CuC3N7H2 (P21/c): calculated and measured properties

### Volume
| source | value | notes |
|---|---|---|
| r2SCAN+rVV10 | 9.85 Å³/atom | calculated |
| measured | 10.47 Å³/atom | 296 K, diffraction |